First-principles data

CaGe₂MgNi₂ (space group P3̄m1, #164) | DFT (r2SCAN) | cell volume per atom 17.0 A^3/atom
BMg₂O₅V (space group Pbam, #55) | r2SCAN+U | cell volume per atom 9.5 A^3/atom
Co₂CuO₄ (space group I4₁/amd, #141) | r2SCAN+U | cell volume per atom 9.2 A^3/atom
CrGa₃Ge₂Sc₃ (space group P6̄2m, #189) | DFT (r2SCAN) | cell volume per atom 17.5 A^3/atom
Pr3Si2S8Cl (space group C2/c) | DFT (r2SCAN) | cell volume per atom 23.8 A^3/atom; vs experiment: volume = 23.02 Å³/atom (diffraction)
Co₆Ge₆Sc (space group P6̄2m, #189) | DFT (r2SCAN) | cell volume per atom 12.8 A^3/atom
AlNi₁₂Sb₃ (space group P4/mmm, #123) | DFT (r2SCAN) | cell volume per atom 12.2 A^3/atom
Rb2BeH4 (space group Pnma) | DFT (r2SCAN) | cell volume per atom 16.5 A^3/atom
Ga₄Ir₂RhY (space group R3̄m, #166) | DFT (r2SCAN) | cell volume per atom 16.3 A^3/atom
Br₅Cl₂Hg₂Rb₃ (space group I4/mmm, #139) | r2SCAN+rVV10 | cell volume per atom 34.2 A^3/atom
Cm3AsS2 (space group Immm) | DFT (r2SCAN) | cell volume per atom 23.7 A^3/atom
NiPd2Cu2 (space group C2/m) | DFT (r2SCAN) | cell volume per atom 12.8 A^3/atom